barium molybdenum oxide Ba₃MoO₆ (space group C2/m, no. 12), -1% biaxial strain in the (010) plane / DFT (r2SCAN) / cell volume per atom 16.7 Å^3/atom
ScZn₂ intermetallic (space group P6/mmm, no. 191) / RPA@r²SCAN / formation energy from the elements -0.35 eV/atom
Y₃Ru₂Pt intermetallic (space group P4/mmm, no. 123) / DFT (LDA) / calculated bandgap energy 0.00 eV
Ba₂Ga₄TeSe₇ (space group Pm, no. 6) / PET-OMat-S (machine-learned potential) / formation energy from the elements -1.05 eV/atom
LaClBrI (space group R3m) / r²SCAN+D3(BJ) / cell volume per atom 34.7 Å^3/atom
hafnium molybdenum tin sulfide HfMoSn₂S₈ (space group C2/m, no. 12) / DFT (r2SCAN) / formation energy from the elements -0.79 eV/atom
K₂GeCl₆ (space group I4/m, no. 87) / DFT (r2SCAN) / cell parameter a 6.888 Å / c 9.908 Å / density 2.568 g/cc / mean distance to the closest neighbouring atom 2.534 Å / mean bond length at the K site for 12-fold coordination 3.469 Å
BiSI (space group P2₁/m, no. 11) / HSE06+D3 (remark: without LO-TO splitting) / highest optical phonon frequency at Γ 266 cm-1; vs lab value: BiSI (orthorhombic paraelectric, Pnma): highest zone-centre phonon 285 cm⁻¹ (film, Raman)
lanthanum molybdenum tin carbide LaMo₂Sn₂C (space group P4/mmm, no. 123) / r²SCAN+SOC / formation energy from the elements -0.23 eV/atom
InAl₄P₃As₂ (space group Imm2, no. 44) / DD-r²SCANH / calculated min. direct gap 2.596 eV
MgZr₄Ag intermetallic (space group P4/mmm, no. 123) / EAM (force field) / cell volume per atom 21.9 Å^3/atom
Y₃Zn₂ intermetallic (space group Cmmm, no. 65) / DFT (LDA) / electronic density of states near the Fermi level (within about 0.2 eV) 1.455 states/eV per atom
beryllium zinc sulfide BeZn₂S₃ (space group Imm2, no. 44) / HSE06+BSE / n_BSE(589 nm) 2.586
Be₄SO₃ (space group Amm2, no. 38), +2% biaxial strain in the (001) plane, other dimensions held / DFT (PBEsol) / lowest optical phonon frequency at Γ (imaginary shown as negative) 139.8 cm-1 / average high-frequency dielectric constant 3.905 / zero-frequency electronic refractive index (directional average) 1.976
tantalum tungsten vanadium sulfide TaWV₂S₈ (space group Pmm2, no. 25) / rVV10 / lowest optical phonon frequency at Γ (imaginary shown as negative) 22.67 cm-1
silver gold bismuth oxide AgAuBi₂O₄ (space group C2/m, no. 12) / DFT (PBEsol) / cell volume per atom 17.7 Å^3/atom
hafnium sulfide HfS (space group I4₁md, no. 109), -3% biaxial strain in the (001) plane / BEEF-vdW / lowest optical phonon frequency at Γ (imaginary shown as negative) 125.3 cm-1
barium strontium lead sulfide BaSr₂Pb₃S₆ (space group C2/m, no. 12), on the lattice of BaCa2Pb3S6 / DFT (PBEsol) / static ε_r 22.8
wurtz-stannite MnCu₂SiS₄ / DFT (PBEsol) / largest normal-mode wavenumber at the simulation cell's Brillouin-zone center 503.7 cm-1 / max. atomic spin moment m_s 4.045 μ_B; vs lab value: ordered moment 4.1 μB (for Mn, 2 K, neutron powder diffraction)
MgSO₄ (space group I-4, no. 82) / BLYP / cell volume per atom 17.5 Å^3/atom; vs lab value: MgSO4 (Pnma): volume 11.30 Å³/atom (4 K, diffraction)
Ga2TeS (space group P63mc), +2.4% biaxial strain in the (0001) plane / DFT (LDA) / cell volume per atom 25.5 Å^3/atom
CuTl2PS2 (space group I-4m2) / LAK (remark: doubtful: it includes the strain energy of another functional's geometry) / formation energy from the elements -0.13 eV/atom
ilmenite-type ZnSnO₃ (space group R-3, no. 148), +3.6% uniaxial strain along [0001] / hybrid DFT (HSE06) / calculated min. direct gap 3.381 eV / strain-induced change in total energy 8.386 meV per atom / stress along the uniaxial loading direction (positive for tension) 6.532 GPa; vs lab value: unstrained ZnSnO3 (R-3): band gap 3.7 eV (powder, optical absorption)
Ca₄BiTe₂Br (space group I4/mmm, no. 139) / DFT (LDA) / lowest optical phonon frequency at Γ (imaginary shown as negative) 52.92 cm-1